With vdW-DF2, we obtain for Sn3Se2Te4 (P-6m2, No. 187) a D(E) averaged from about 0.2 eV below to about 0.2 eV above E_F of 0.510 states/eV per atom.
Calculations on ordered Hf0.5Zr0.5Se2 (P2/m, No. 10) with SCAN yield a computed direct gap E_g,dir of 0.853 eV.
With PBEsol, we obtain for AlIn3S4 (C2/m) (Cm order with 0% unlike pairs) a formation enthalpy of -0.59 eV atom⁻¹.
With PBEsol, we obtain for Ag2Li2MoO4 (C2/m, No. 12) a mean Ag-site bond distance (CN = 5) of 2.714 Å.
Calculations on Sn3SeTe2 (I4/mmm, No. 139) (+0.5% [001] uniaxial strain) with PBEsol yield a volume of 29.7 Å^3/atom.
Calculations on Na3Ag3Sb2 (R-3m, No. 166) with Hartree-Fock yield a median energy of optical transitions of 7.665 eV.
Calculations on MgLaPd4In2 (R-3m) with LDA (VWN) yield a D(E) averaged from about 0.2 eV below to about 0.2 eV above E_F of 0.466 states/eV per atom.
With r2SCAN, we obtain for V2Mn3CoPb2 (R3m, No. 160) a K_0 of 199 GPa.
With r2SCAN, we obtain for scheelite-type calcium molybdate (I4_1/a, No. 88) a volume of 13.0 Å^3/atom. When it is measured, the volume is 12.99 Å³/atom (298 K, diffraction).
Calculations on PbZn4S3Se2 (Imm2, No. 44) with OFR2 (remark: doubtful: it includes the strain energy of another functional's geometry) yield a formation enthalpy of -0.70 eV atom⁻¹.
Calculations on InAl2As3 (Cc, No. 9) with PBEsol yield a harmonic mean of the directional hole effective masses of 0.171 m₀ and a median energy of optical transitions of 3.951 eV.
Calculations on HfTiAg3 (P4mm, No. 99) with PBEsol yield a ρ of 10.54 g/cm^3, a ⟨d_NN⟩ of 2.810 Å, a unit-cell edge length a of 3.390 Å, a unit cell dimension c of 15.09 Å and an average distance from the Ag site to the atoms in its nearest-neighbour shell of 2.876 Å.
With r2SCAN, we obtain for SrAuNi4 (P-6m2, No. 187) a formation enthalpy of -0.08 eV atom⁻¹.
Calculations on Sr4Au3Sb (I4/mmm, No. 139) (+2% (001) biaxial strain, out-of-plane dimension fixed) with rev-vdW-DF2 yield a D(E) averaged from about 0.2 eV below to about 0.2 eV above E_F of 0.564 states/eV per atom.
Calculations on Lu2OS2 (P21/c) (at 5 GPa) with HSE06 yield a computed E_g of 3.71 eV.
Calculations on Mg2In4AlZnSn4 (I222, No. 23) with HSE06 yield a computed E_g of 0.00 eV.
Calculations on ordered Mg0.5Zn0.5Pd (P4/mmm, No. 123) (ordering with P4/mmm symmetry, 33% of pairs unlike) with HSE06 yield a computed E_g of 0.00 eV.
Calculations on Co2Pt5Ni5 (C2/m, No. 12) with PBEsol yield a net magnetization of 0.72 μB per atom.
With r2SCAN, we obtain for scheelite-type yttrium orthovanadate (I4_1/a, No. 88) (-1.5% [001] uniaxial strain) (remark: doubtful) a harmonic mean of the directional hole effective masses of 2.216 m₀.
Calculations on Fe3AlInSi3 (P-1, No. 2) with PBEsol0 (remark: doubtful) yield a computed direct gap E_g,dir of 1.631 eV.
Calculations on MgVN2 (R-3m, No. 166) (AFM, alternating (0001) planes) with PBEsol yield a D(E) averaged from about 0.4 eV below to about 0.4 eV above E_F of 0.466 states/eV per atom, a largest local magnetic moment (spin contribution) of 0.241 μ_B and a relative energy vs. FM start of -0.06 meV per V atom.
Calculations on Pt2Ni3TiAl6 (Amm2, No. 38) (uniaxially strained by +2.25% along [100], zero transverse strain) with r2SCAN yield a ⟨d_NN⟩ of 2.540 Å, a minimum distance from Pt to its nearest neighbors of 2.603 Å and a longest Pt–neighbour distance in the first coordination sphere of 3.319 Å.
With SCAN+rVV10, we obtain for Zr2FeIr (P4/mmm, No. 123) (parallel spins) a D(E) averaged from about 0.4 eV below to about 0.4 eV above E_F of 0.605 states/eV per atom, a spin polarization P close to the Fermi level of 17.70 % and a largest local magnetic moment (spin contribution) of 1.642 μ_B.
With r2SCAN, we obtain for orthorhombic Ti3Sn a unit-cell edge length a of 5.733 Å, a length of lattice vector b of 10.49 Å, a unit cell dimension c of 4.736 Å, a ρ of 6.116 g/cm^3, a ⟨d_NN⟩ of 2.819 Å and a minimum distance from Ti to its nearest neighbors of 2.772 Å. As measured, Ti3Sn (Cmcm) has a = 5.87, b = 10.37, c = 4.76 Å (93 K, powder X-ray diffraction, on the paper's own axes). As measured, Ti3Sn (P63/mmc) has a density of 6 g/cm³.